Computed values

Calculations on PbZn3S4 (space group R3m) with LDA yield a calculated E_gap of 0.67 eV. With HSE06, we obtain for Ca2Al2O5 (space group Ima2) a calculated E_gap of 5.31 eV. With HSE06, we obtain for Heusler MnCo2Ge (biaxially strained by +1% in the (111) plane) a calculated E_gap of 0.00 eV. In experiments on unstrained MnCo2Ge (L21 Heusler, Fm-3m), the band gap is 0 eV (metallic, no gap). Calculations on KLaSn2O6 (space group P4/mmm) with SCAN yield an electron band mass of 0.23 mₑ. With LDA, we obtain for Zr6MnSn2 (space group P-62m) (6 GPa) an average DOS within approximately ±0.2 eV of the Fermi level of 1.082 states/eV per atom. With r²SCAN, we obtain for CdI2-type SiS2 (space group P-3m1) a calculated E_gap of 1.70 eV. With TPSS, we obtain for Sr2Mo3O8 (space group C2/m) a volume per atom of 13.5 Å3/atom. With MACE-MPA-0 (machine-learned potential), we obtain for Sc2PdGa2 (space group Amm2) a volume per atom of 18.1 Å3/atom. Calculations on TiTlBr6 (space group R-3) with SevenNet-l3i5 (machine-learned potential) yield a volume per atom of 36.1 Å3/atom. With r²SCAN+SOC, we obtain for B2 NiGa (space group Pm-3m) an average DOS within approximately ±0.2 eV of the Fermi level of 0.416 states/eV per atom. With TM, we obtain for RuCu3Al4 (space group P4/mmm) a volume per atom of 12.9 Å3/atom. Calculations on Li3Tl (space group Fm-3m) with PET-OMat-S (machine-learned potential) yield a bulk modulus B0 of 22 GPa. Calculations on Fe2V2O7 (space group C2/c) with PBEsol yield a volume per atom of 13.2 Å3/atom. Calculations on Ni11Si5 (space group Pm-3m) with PBEsol yield a frequency of the lowest Γ-point optical mode (negative values denote imaginary frequencies) of -86.30 cm⁻¹. With SevenNet-l3i5 (machine-learned potential), we obtain for YIn5AlN7 (space group R3m) a frequency of the lowest Γ-point optical mode (negative values denote imaginary frequencies) of -37.75 cm⁻¹. With SOGGA, we obtain for Zr6AlSnC2 (space group Fm-3m) a formation energy from the elements of -0.62 eV per atom.